{"compound": "tetragonal MgHfWN₄", "space_group": "P4₁22, #91", "method": "r2SCAN", "ρ_calc [g/cm^3]": 8.77, "energy relative to the most stable decomposition products [meV/atom]": 101, "E_coh [eV per atom]": 6.17}
{"compound": "trirutile FeTa₂O₆", "method": "r²SCAN+rVV10", "K_0 [GPa]": 212}
{"compound": "orthorhombic ZrVSi", "space_group": "Pnma, #62", "method": "r2SCAN", "ρ_calc [g/cm^3]": 5.75, "energy relative to the most stable decomposition products [meV/atom]": 34, "E_coh [eV per atom]": 5.79, "DOS at E_F [per eV per atom]": 0.60}
{"compound": "tetragonal Hg₉Cd₅Zn₆Te₄S₁₆", "space_group": "P-4, #81", "method": "r²SCAN+rVV10", "mean atomic volume [Å³/atom]": 24.9}
{"compound": "orthorhombic Ge₇V₃O₂₀", "space_group": "Cmmm, #65", "method": "r²SCAN+U", "K_0 [GPa]": 255}
{"compound": "K2PtC2", "space_group": "P-3m1", "method": "r2SCAN", "mean atomic volume [Å³/atom]": 23.7}
{"compound": "monoclinic K₂Sn₂O₃", "space_group": "C2/m, #12", "method": "HSE06", "theoretical E_g^dir [eV]": 1.88, "theoretical band gap including spin-orbit coupling [eV]": 1.73}
{"compound": "cubic As₂S₃", "space_group": "I2₁3, #199", "method": "r²SCAN+rVV10", "ρ_calc [g/cm^3]": 1.96, "energy relative to the most stable decomposition products [meV/atom]": 126, "E_coh [eV per atom]": 3.12, "observed": "As2S3 (orpiment, P21/c): density 3.52 g/cm³; As2S3 (phase not stated): cohesive energy 3.32 eV per atom (heats of formation)"}
{"compound": "monoclinic MgFeO₂", "space_group": "P2₁/c, #14", "method": "r²SCAN+U", "theoretical E_g^dir [eV]": 2.45}
{"compound": "CaY6ThC10", "space_group": "P2/m", "system": "(001) surface", "method": "RPBE", "N adsorption energy (RPBE) [eV]": -0.98}
{"compound": "CaAl2O4", "space_group": "P21/m", "method": "r2SCAN", "ρ_calc [g/cm^3]": 3.64, "energy relative to the most stable decomposition products [meV/atom]": -13, "E_coh [eV per atom]": 6.27, "observed": "CaAl2O4 (P21/c): density 2.981 g/cm³ (298 K)"}
{"compound": "(201)-oriented orthorhombic UHf₃C₄ surface", "space_group": "Cmmm, #65", "method": "r2SCAN", "remark": "on (201), N next to U, H to C", "r2SCAN final-state (FS) energy of NH₃ split into neighbouring adsorbates [eV]": -0.79}
{"compound": "(001)-oriented tetragonal TiSiS surface", "space_group": "I4/mmm, #139", "method": "r2SCAN", "hydrogen adsorption energy calculated with the r²SCAN functional [eV]": 0.52}
{"compound": "rhombohedral Zr₃P₂SeI", "space_group": "R3m, #160", "method": "r²SCAN+D4", "ρ_calc [g/cm^3]": 5.64, "energy relative to the most stable decomposition products [meV/atom]": 57, "DOS at E_F [per eV per atom]": 0.50}
{"compound": "β-SiC", "system": "start: r²SCAN, carriers: holes", "method": "G₀W₀@r²SCAN, with spin-orbit coupling where it matters, at 300 K", "G0W0 hole density-of-states effective mass [m0]": 2.66}
{"compound": "NaBC", "space_group": "P63/mmc", "method": "HSE06", "theoretical E_g^dir [eV]": 1.97}
{"compound": "Ba2C3", "space_group": "Pnnm", "method": "r²SCAN+rVV10", "mean atomic volume [Å³/atom]": 20.3}
{"compound": "InN", "method": "r²SCAN+rVV10", "E_f [eV per atom]": -0.15, "observed": "formation enthalpy -21 kJ/mol (wurtzite, 298 K)"}
{"compound": "(210)-oriented orthorhombic LaHfTaO₆ surface", "space_group": "Pna2₁, #33", "system": "against: SiC", "method": "band alignment (HSE06, as a correction to r²SCAN)", "remark": "about 0.6 eV more on a face of like energy", "HSE06 valence band offset (hole barrier) from cubic SiC [eV]": 0.57, "lower of the HSE06 electron and hole injection barriers from cubic SiC at the lowest-energy surface [eV]": 0.57}
{"compound": "wakefieldite (YVO₄)", "method": "evGW0", "theoretical electronic band gap [eV]": 5.70, "observed": "band gap 3.5 eV"}
{"compound": "monoclinic W₁₆Mo₁₅Ru", "space_group": "Cm, #8", "method": "r2SCAN", "K_0 [GPa]": 297}
{"compound": "hexagonal Hf₂TiMo₃C₆", "space_group": "P6₃/mcm, #193", "method": "r2SCAN", "E_f [eV per atom]": -0.62}
{"compound": "tetragonal GeTe", "space_group": "P4₂/ncm, #138", "method": "r2SCAN", "mean atomic volume [Å³/atom]": 30.4, "observed": "GeTe (Fm-3m): volume 26.81 Å³/atom (diffraction)"}
{"compound": "orthorhombic K₂GeP₂", "space_group": "Ibam, #72", "method": "r²SCAN+rVV10", "weighted surface energy of the Wulff shape [J/m²]": 0.39, "dominant facet family's share of the equilibrium crystal shape (ECS) area [%]": 27, "ECS flatness": 1.16, "elongation of the Wulff shape": 1.47, "Wulff crystal sphericity": 0.91, "formation energy at a particle size of 5 nm [eV per atom]": -0.402}